Computed values

At the r²SCAN+rVV10 level, TiRuTeO$_{7}$ in C222$_{1}$ shows a cell volume per atom of 10.6 Å³/atom.
At the r²SCAN+rVV10 level, Mn$_{3}$CoP$_{3}$ in C2/m shows a cell volume per atom of 12.6 Å³/atom.
At the r²SCAN level, MnZrGeN$_{3}$ in P1 shows a cell volume per atom of 11.9 Å³/atom.
When Nb2O5 (C2/c) is measured, the volume is 11.91 Å³/atom (diffraction). At the r²SCAN level, niobium pentoxide in Pmmn (nonmagnetic calculation) shows a cell volume per atom of 14.0 Å³/atom.
At the r²SCAN+U level, Ba$_{8}$Mn$_{3}$Os$_{4}$WO$_{24}$ in R-3m shows a cell volume per atom of 13.6 Å³/atom.
At the r²SCAN level, ScW in R-3m shows a cell volume per atom of 19.4 Å³/atom.
At the r²SCAN+U level, CsNiCoF$_{6}$ in Imma shows a cell volume per atom of 15.1 Å³/atom.
According to r²SCAN+U, In$_{2}$CrO$_{3}$ in P2$_{1}$/c has a cell volume per atom of 15.1 Å³/atom.
Experimentally, TiPt3 (Pm-3m) has a volume of 14.80 Å³/atom (diffraction). At the r²SCAN level, Cu3Au-type TiPt$_{3}$ shows a cell volume per atom of 15.1 Å³/atom.
At the r²SCAN level, BaMnO2 in I-42d shows a cell volume per atom of 16.5 Å³/atom.
At the r²SCAN level, BaSrCrRuO$_{6}$ in P6$_{3}$mc shows a cell volume per atom of 12.8 Å³/atom.
According to r²SCAN, Cu$_{5}$InO$_{4}$ in Pbcn has a cell volume per atom of 12.4 Å³/atom.
According to r²SCAN, Rh2MnSi in Fm-3m has a cell volume per atom of 13.2 Å³/atom.
At the r²SCAN+rVV10 level, Ir2OS3 in Pbca shows a cell volume per atom of 14.8 Å³/atom.
At the r²SCAN level, Ni$_{2}$CuC$_{2}$ in P-3m1 shows a cell volume per atom of 10.5 Å³/atom.
At the r²SCAN level, Cu2ScAlO4 in P3 shows a cell volume per atom of 11.3 Å³/atom.
According to r²SCAN, ilmenite-type ZnGeO3 in R-3 has a cell volume per atom of 9.9 Å³/atom.
At the r²SCAN level, BaZnPtTe$_{3}$ in P4/nmm shows a cell volume per atom of 31.4 Å³/atom.
According to r²SCAN, Sc$_{3}$SiS$_{2}$ in Immm has a cell volume per atom of 18.7 Å³/atom.
According to r²SCAN+U, LaMnF$_{6}$ in Cmcm has a cell volume per atom of 14.1 Å³/atom.
At the r²SCAN+rVV10 level, Ti$_{3}$S$_{4}$F in P1 shows a cell volume per atom of 16.7 Å³/atom.
At the HSE06 level, Cu$_{3}$O$_{2}$(O$_{2}$) in P-1 shows a cell volume per atom of 10.2 Å³/atom.
According to r²SCAN+rVV10, CaAuAs in P6$_{3}$/mmc has a cell volume per atom of 22.0 Å³/atom.
According to r²SCAN+rVV10, GeMo2O7 in Cmmm has a cell volume per atom of 12.4 Å³/atom.
According to r²SCAN, Fe$_{6}$Zn in P4/nmm has a cell volume per atom of 12.0 Å³/atom.
Measurements on WSi2 (I4/mmm) find a volume of 13.48 Å³/atom (diffraction). According to r²SCAN, WSi2 in Pnma has a cell volume per atom of 14.1 Å³/atom.
At the r²SCAN level, CoPd$_{17}$Ge$_{3}$Si$_{6}$ in Amm2 shows a cell volume per atom of 14.4 Å³/atom.
According to r²SCAN+rVV10, Th$_{2}$OsH$_{3}$O$_{2}$ in Immm has a cell volume per atom of 12.2 Å³/atom.
According to r²SCAN, cesium magnesium hexacyanoferrate(II) in Fm-3m has a cell volume per atom of 17.5 Å³/atom.
According to r²SCAN, BaBiSbSe$_{2}$ in Pm has a cell volume per atom of 34.5 Å³/atom.
At the r²SCAN level, NbWCo$_{2}$ in Pbcm shows a cell volume per atom of 14.1 Å³/atom.
According to r²SCAN+rVV10, Cd₄TeSeS₂ in I4̄2m has a cell volume per atom of 28.1 Å³/atom.